First-principles data

Formula  Space group  Case  lab value  Method  Remark  Result
Zn2AsCl  I-42d, #122  -  -  r2SCAN+rVV10  -  volume 22.8 Å³ per atom
Cs2KTlF6  Fm-3m, #225  -  -  r2SCAN+rVV10  -  bulk modulus 39 GPa
trirutile-type nickel tantalate  -  temperature: 300  -  r2SCAN+U  -  share of the heat-carrying phonons' scattering that is by four-phonon collisions at 300 K by the Boltzmann equation in r2SCAN+U 14.0 %; free path beyond which half of the heat is carried at 300 K by the Boltzmann equation in r2SCAN+U 16.7 nm
TaMoO4  I4_1md, #109  temperature: 300  -  Boltzmann equation in r2SCAN+U  -  mean width of the phonons, as a share of their frequency, at 300 K by the Boltzmann equation in r2SCAN+U 1.14 %; share of the lattice thermal conductivity that is tunnelling between modes at 300 K by the Boltzmann equation in r2SCAN+U 2.24 %
Ba4NiP2  I-42d  (103) surface, no spin  -  r²SCAN  perhaps lowered by a distortion  surface energy 0.51 J/m²
KOsAs  P4/nmm, #129  -  -  r²SCAN  -  net magnetic moment 0.00 μB per atom
TaCoSi  F-43m, #216  temperature: 600, bands: hse06, carriers: holes, doping: 19  -  phonons at Γ and the response to a field (r2SCAN)  -  static permittivity, as AMSET was given it 27.4; polar phonon's effective energy 45 meV
IrOs2O6  P4_2/mnm, #136  -  -  r²SCAN  -  largest atomic moment 0.30 μB; magnetisation 0.00 T; size of the spin polarisation at Fermi level 0.00 %; lead of parallel spins over the best other order -6 meV per magnetic atom
Hf2TaN3  P63/mmc  -  -  r2SCAN, from the optical spectrum  -  plasma energy of the free electrons 3.75 eV
Mn5Fe3Si16  P4/mmm, #123  double counting: fixed, bands: r2scan, kelvin: 600, wavelength: 5000  -  r2SCAN+DMFT at 600 K with a fixed double counting, paramagnetic, from the conductivity under 0.5 eV  -  plasma energy of the conductivity under 0.5 eV by DMFT 3.00 eV
In4S5  C2/m, #12  -  -  r2SCAN+rVV10, from the optical spectrum  -  plasma energy of the free electrons 3.76 eV
CaSn4Te5  Imm2, #44  (010)-oriented surface  -  r2SCAN+rVV10  -  ionization potential 4.24 eV
TlPbCuSiO4  Pc, #7  -  -  r2SCAN+U  -  net magnetic moment 0.00 μB per atom
FeCrO3  R-3, #148  -  -  r2SCAN+U  -  largest atomic moment 3.90 μB; magnetisation 0.47 T; lead of parallel spins over the best other order -143 meV per magnetic atom
Cu3Au-type Mn3Sb  -  -  -  r2SCAN+DMFT at 600 K with a fixed double counting  -  resistivity's change with a tenth of the assumed scattering rate 0.00 %; paramagnet's power factor at 600 K by DMFT 0.5 μW/(cm K²); paramagnet's electronic thermal conductivity at 600 K by DMFT 7.1 W/(m K)
CaMg4SnBi2  P63/mmc  -  -  HSE06  -  computed band gap 0.63 eV
Sc2Si2O7 (scandium disilicate)  P4_32_12, #96  -  -  r2SCAN+rVV10  -  net magnetic moment 0.00 μB per atom
spinel MnCr2S4  Fd-3m  -  -  Boltzmann equation in the hybrid HSE06  without scattering by spins  ratio of the best direction's lattice thermal conductivity to the worst's at 300 K by the Boltzmann equation in HSE06 1.00; lattice thermal conductivity in its worst direction at 300 K by the Boltzmann equation in HSE06 19.09 W/(m K); mean lattice thermal conductivity in HSE06 at 300 K 19.1 W/(m K)
Na4SrBi2  R-3m, #166  -  -  HSE06+D3  -  volume 28.7 Å³ per atom
HfTa2TeO10  I-4m2  (101) surface  -  r²SCAN  may be polar  surface energy 1.20 J/m²
Bi2Ta8O7  I4/mmm, #139  -  -  r²SCAN  -  formation energy -1.70 eV per atom
Re4Os2Ir  P6_3/mmc, #194  -  -  r2SCAN, with independent particles  -  film's extinction coefficient k at 365 nm 3.93; film's refractive index n at 365 nm 4.06
LiCo3Ni4Si14  Immm, #71  -  -  r²SCAN  -  volume 12.3 Å³ per atom
PaB12  P6_3/mmc, #194  (0001)-oriented surface  -  r²SCAN  -  surface energy 2.60 J/m²
Ti2PTe2  R-3m, #166  spin-orbit: if heavy  -  the bands' velocities (r2SCAN, with PBEsol's spin-orbit correction)  -  plasma energy in r2SCAN, with any correction for spin-orbit coupling 3.01 eV
Sb2Te3 (antimony telluride)  C2/m, #12  -  Sb2Te3 (R-3m): volume 31.24 Å³/atom (diffraction)  rev-vdW-DF2  -  volume 32.5 Å³ per atom
B4AsP3  I-42m, #121  -  -  HSE06  -  formation energy -0.39 eV per atom
MgBe3Se4  I-42m, #121  temperature: 300  -  Boltzmann equation in r2SCAN  -  mean lattice thermal conductivity at 300 K by the Boltzmann equation in r2SCAN 26.52 W/(m K); lattice thermal conductivity in r2SCAN at 300 K in the worst direction 25.5 W/(m K); ratio of the best direction's lattice thermal conductivity to the worst's at 300 K by the Boltzmann equation in r2SCAN 1.06; mean width of the phonons, as a share of their frequency, at 300 K by the Boltzmann equation in r2SCAN 0.59 %; share of the lattice thermal conductivity that is tunnelling between modes at 300 K by the Boltzmann equation in r2SCAN 0.45 %
RaAl12O19  P63mc  -  -  HSE06  -  computed band gap 6.55 eV
MgBe4Se4S  R3m, #160  -  -  r2SCAN+rVV10  -  volume 18.1 Å³ per atom
CsBa2Pd2Si15  I-4, #82  -  -  r2SCAN, with independent particles  -  film's extinction coefficient k at 365 nm 2.73; film's refractive index n at 365 nm 3.69
TiTa4Fe6Sb5  I-4, #82  -  -  r²SCAN  -  lowest optical vibration at Γ 97 cm⁻¹; highest vibration at Γ, without the longitudinal shift 305 cm⁻¹